BeZn2Te3 (#156), at 1.5 GPa by DFT-r2SCAN => lowest optical phonon at the zone centre (negative if imaginary) 40.59 cm⁻¹
CaAu2In (#123) by DFT-r2SCAN => resistivity times mean free path, ρλ (in the basal plane) 12.18 10⁻¹⁶ Ω m², resistivity times mean free path, ρλ (along c) 8.590 10⁻¹⁶ Ω m²
Ca3GaO (#221) by TM => density of states within about 0.2 eV of the Fermi level 0.694 states/eV per atom
VRuIrPt (#47) by PBEsol+SOC => density of states within about 0.2 eV of the Fermi level 0.561 states/eV per atom
CsRb3H4Po4 (#44) by DFT-r2SCAN => formation energy -0.60 eV per atom
hafnon (HfSiO4) by PBEsol+SOC => volume 10.8 Å³ per atom; vs experimental value: volume = 10.73 Å³/atom (diffraction)
GeClF (#62) by r2SCAN+rVV10 => volume 19.1 Å³ per atom
YPtNi (#74) by SG4 (remark: doubtful: the average over energy may be far from the value at the Fermi level itself, and can even change the other way) => density of states within about 0.2 eV of the Fermi level 0.543 states/eV per atom